Formula, Space group, System, Method, Remark, Result, measured
BaLaNi4In4, P2/m, "(40-1) surface, no spin", PBEsol, -, surface energy 0.93 J/m², -
TaPtAl, No. 216, -, HSE06, -, calculated least direct gap 1.21 eV; calculated band gap with spin-orbit coupling 1.12 eV, -
NdMg3, Fm-3m, -, r2SCAN, -, formation energy -0.15 eV per atom, -
Cu2MgSiS4, No. 31, -, r2SCAN, -, shear modulus 31 GPa; Young's modulus 83 GPa, -
ScHf2ZrC2N2, No. 160, -, r2SCAN, -, volume 12.1 Å³ per atom, -
Bi2Mo3O12, No. 81, -, r2SCAN+rVV10, -, magnetic moment 0.00 μB per atom, -
Ni5Ir2Al5Si3, R3m, interstitial He, r2SCAN, -, binding energy of one added He atom -1.45 eV; volume that one added He atom takes up 2.8 Å³; change of the cell's net moment with one He atom added 0.00 μB, -
RbAlTaO3F3, No. 46, -, r2SCAN, -, magnetic moment 0.00 μB per atom, -
Cs3Sc2Te4, No. 164, -, r2SCAN+rVV10, -, volume 40.8 Å³ per atom, -
Zr2Ta2C3N, No. 166, -, r2SCAN, -, density 10.47 g/cm³; energy above competing phases -6 meV/atom; cohesive energy 7.98 eV/atom; states at Fermi level 0.27 per eV per atom, -
Ta2Mo3Te10, No. 12, -, r2SCAN+D4, -, density 8.05 g/cm³; energy above competing phases 25 meV/atom; states at Fermi level 0.31 per eV per atom, -
Ti2S3, No. 194, -, r2SCAN+rVV10, -, calculated band gap 0.00 eV, -
Mn8Ga2Al7Sn, No. 63, -, r2SCAN, -, flatness of the equilibrium shape 5.56; share of the equilibrium shape on its main form of face 76 %; mean surface energy of the equilibrium shape 0.54 J/m², -
K2BaAu4, Immm, -, r2SCAN, -, volume 30.6 Å³ per atom, -
Ba4PbAcIn2O10, P4/mmm, -, PBEsol, -, magnetic moment 0.00 μB per atom, -
ScTaO4, No. 109, -, QSGW with the vertex, -, band gap by QSGW with the vertex 5.97 eV; least direct gap by QSGW with the vertex 6.24 eV, -
Ba3SrO4, Pm-3m, -, "a search for hops corrected in HSE06 (with a learned potential, which alone relaxed some or all structures)", -, "migration barrier for interstitial Cu along the easiest path, by HSE06 0.7 eV", -
ArXe35(21-30) slab, No. 187, -, r2SCAN+rVV10, -, surface energy 0.07 J/m², -
GaTeBr(11-20) slab, No. 156, -, r2SCAN+D4, -, surface energy 0.36 J/m², -
KTl7U2O10, No. 6, -, r2SCAN, -, density 8.89 g/cm³; energy above competing phases 15 meV/atom; cohesive energy 4.64 eV/atom, -
DyCuO2, No. 194, -, r2SCAN, 4f moments left out, magnetic moment 0.00 μB per atom, -
Ti2CoAl2Si, No. 63, -, r2SCAN, -, volume 14.1 Å³ per atom, -
NaBaB5O9, No. 14, -, r2SCAN, -, bulk modulus 36 GPa, -
Ca2Ge4O9, P-1, -, r2SCAN, -, volume 14.1 Å³ per atom, -
Ho5Ru2Te2, Cmce, -, r2SCAN+rVV10, -, density 9.39 g/cm³; energy above competing phases 14 meV/atom; states at Fermi level 0.38 per eV per atom, -
Sc8Ag4Ga3Sn(100) slab, No. 123, -, r2SCAN, -, surface energy 1.52 J/m², -
Na2TaW5N8, P3m1, -, r2SCAN, -, formation energy -0.68 eV per atom, -
Mo6Co5Si2, No. 12, -, PBEsol, -, volume 12.4 Å³ per atom, -
ZrTcC2, No. 62, -, PBE0, -, calculated band gap 0.00 eV, -
CoRu2Pt2Al4, No. 139, -, r2SCAN, -, magnetic moment 0.00 μB per atom, -
CaTe2O5, No. 133, -, r2SCAN, -, volume 17.4 Å³ per atom, "CaTe2O5 (P21/c): volume 16.87 Å³/atom (293 K, diffraction)"
Mg2CuIn8(112) slab, No. 123, -, r2SCAN, -, surface energy 0.46 J/m², -